DFT results

## HoSe [I4/mmm]
LDA results
net magnetization: 0.0 μB per atom

## MgSb2O6 [P-421m, #113], cell parameters taken from MgBi2O6
HSE06 results
theoretical band gap: 1.2 eV
measured: unstrained MgSb2O6 (P42/mnm): optical gap 4.3 eV (powder, optical)

## Nb3Ni2 [P63/mmc], +1.12% shear strain between [11-20] and [0001]
r2SCAN+rVV10 results
electronic density of states near the Fermi level (within about 0.2 eV): 1.097 states/eV per atom
strain energy: 0.488 meV/atom
shear stress: 0.842 GPa

## BaMn2As2O [P4/mmm, #123], ↑↑↓ spin order
HSE06 results
net magnetization: 0.4 μB per atom

## H3CdSCl3 [Pm, #6]
B1WC results
theoretical lowest direct bandgap: 3.426 eV

## CsNaZnS2 [C2/c], -3% uniaxial strain along [100]
MACE-MPA-0+D3(BJ) (machine-learned potential) results
volume per atom: 26 Å³ per atom

## NaLiBeGeSe4 [I-4, #82], +1% [001] uniaxial strain
revTPSS results
theoretical band gap: 2.2 eV

## Cd2Ti2SnO8 [C2/m, #12]
HSE06 results
theoretical band gap: 4.2 eV

## Co3InSn2 [P4mm, #99]
vdW-DF-C09 results
remark: doubtful: it includes the strain energy of another functional's geometry
E_f: 0.2 eV atom⁻¹

## Ga2Al4AsSb5 [P3m1, #156]
GAM results
E_f: 0.2 eV atom⁻¹

## Ti2Cu3 [P4/nmm, #129], +2.25% [100]/[001] shear strain
PBEsol results
net magnetization: 0.1 μB per atom

## rosiaite-type PbSb2O6
rMS-RPBEl results
effective mass of electrons: 0.39 m0

## Ba3GeO [Pm-3m, #221]
LC-ωPBE results
volume per atom: 31 Å³ per atom

## ilmenite NiTiO3, -2% [0001] uniaxial strain
r2SCAN results
net magnetization: 0.4 μB per atom
measured: unstrained NiTiO3 (R-3): saturation moment per atom 0.446 μB (in a saturating field, 1.5 K, pulsed-field magnetisation)

## Ru4CoNi3 [Imm2]
PBEsol results
E_f: 0.2 eV atom⁻¹

## La2MnZnAs2S2 [P-4m2, #115], (100) biaxial strain, ε = +0.5%
HSE06 results
net magnetization: 0.0 μB per atom